Calculated properties

DFT-PBEsol predicts that Sr₄CdPbP₂As₂ (Pm) has a theoretical band gap of 0.49 eV.
revPBE0 gives SnGeSiO6 (P312) a volume of 9.6 Å³/atom.
PET-OMat-S (machine-learned potential) predicts that TaIrAl (I4mm) (remark: without LO-TO splitting) has a top optical phonon of 342 cm-1.
DFT-r2SCAN gives TiTe (P-6m2) a density of states within about 0.2 eV of the Fermi level of 0.306 states/eV per atom and a mean Fermi velocity of 2.066 10⁵ m/s.
SevenNet-l3i5 (machine-learned potential) gives Mg4Co (I4/m) a shear modulus (Hill average) of 13.27 GPa, a Young's modulus (Hill average) of 35.95 GPa, an elastic constant C11 of 50.94 GPa, an elastic constant C12 of 28.55 GPa, an elastic constant C13 of 37.67 GPa and an elastic constant C33 of 78.23 GPa.
DFT-r2SCAN gives CdGe₂SiP₄ (Fmm2) a volume of 20.5 Å³/atom.
MACE-MPA-0 (machine-learned potential) gives BaZnGe₃ (I4mm) an elastic constant C44 of 25.28 GPa, a Poisson's ratio (Hill average) of 0.344, a longitudinal speed of sound in a polycrystal of 3.583 km/s, a transverse speed of sound in a polycrystal of 1.749 km/s and an elastic Debye temperature of 204.7 K.
DFT-r2SCAN gives TiVN (P4/nmm) an energy of formation of -1.36 eV/atom.
M06-SX gives La₂AlInO₆ (R3̄) (remark: doubtful: it includes the strain energy of another functional's geometry) an energy of mixing from LaAlO3 and LaInO3 in the R-3c structure of 26.73 meV/atom.
DFT-r2SCAN gives Cu₂SiTe₃ (Imm2) a density of states within about 0.2 eV of the Fermi level of 0.119 states/eV per atom.
DFT-PBEsol gives Pt₇Cu (Fm3̄m) a volume of 14.6 Å³/atom. In experiments on it, the volume is 14.77 Å³/atom (diffraction).
PET-OMAD-S (machine-learned potential) predicts that gallium arsenate (GaAsO₄) (I4̄) has a volume of 16.4 Å³/atom. Experiment gives GaAsO4 (P3121) a volume of 13.61 Å³/atom (173 K, diffraction).
DFT-PBEsol predicts that RbLaSe₂ (R3̄m) has a volume of 33.0 Å³/atom. In experiments on RbLaSe2 (R-3m), the volume is 33.60 Å³/atom (153 K, diffraction).
optB88-vdW gives Au₅Cu (P3̄m1) a theoretical band gap of 0.00 eV.
DFT-PBEsol predicts that VPbO2 (R-3m) (+2% uniaxial strain along [1-100]) has a volume of 14.2 Å³/atom.
r2SCAN+D3(BJ) gives 4H-SnS2 (P63mc) a lattice constant a of 3.658 Å, a lattice constant c of 11.90 Å, a density of 4.402 g/cm³ and a mean distance to the nearest neighbour of 2.569 Å. As measured, it has a = 3.649 Å (C27 polytype). As measured, SnS2 (berndtite, P-3m1) has a density of 4.5 g/cm³ (synthetic).